Calculated properties

Compound; Space group; Case; Method; Remark; Result; observed
(001)-oriented orthorhombic Tl2SrTiSe4 surface; P21212; -; r2SCAN+rVV10; -; specific surface energy 0.3 J m⁻²; -
hexagonal CuCrO2 (cuprous chromite); P63/mmc; temperature: 300; Boltzmann equation in the hybrid HSE06; without scattering by spins; "direction-averaged lattice thermal conductivity κ_lat at room temperature from the HSE06 phonon BTE 78.24 W/mK; min. principal κL (300 K, BTE, HSE06) 70.90 W/mK; max-to-min anisotropy ratio of the phonon thermal conductivity at room temperature from HSE06 BTE calculations 1.31"; CuCrO2 (R-3m): thermal conductivity = 5.5 W/(m K) (polycrystal, 300 K)
tetragonal Zn5Ga4Al; P4/mmm; start: r²SCAN; G0W0 from r2SCAN; -; "G0W0 quasiparticle lifetime of electrons 2 eV above the Fermi level 16.6 fs; hot-electron inelastic mean free path at 2 eV calculated with G0W0 24.4 nm; inelastic lifetime τ of 2 eV holes in the G0W0 approximation 10.2 fs; hole IMFP at 2 eV (G0W0) 13.5 nm; hot-electron inelastic mean free path at 5 eV calculated with G0W0 5.3 nm"; -
TiNbVO6; Pc; -; r2SCAN; -; lowest optical phonon frequency at Γ 63 cm-1; -
Th3P4-type La3Te4; -; -; Eliashberg theory (on r2SCAN's linear response, with PBEsol's spin-orbit correction); -; "intrinsic coherence length ξ0 (r²SCAN, SOC-corrected where applicable) 30 nm; λ⟨ω²⟩ (r2SCAN, with any SOC correction) 81 meV²; logarithmic average phonon frequency ω_log 8.3 meV"; -
orthorhombic Ba6IrAu; Fdd2; -; r2SCAN; -; volume 53 Å^3/atom; -
rhombohedral ZnInPS; R3m; -; r2SCAN; -; ΔEf -0.6 eV per atom; -
(102)-oriented tetragonal HgAl2SnAs4 surface; I-42m; -; r2SCAN; -; valence band maximum below the vacuum level 5.3 eV; -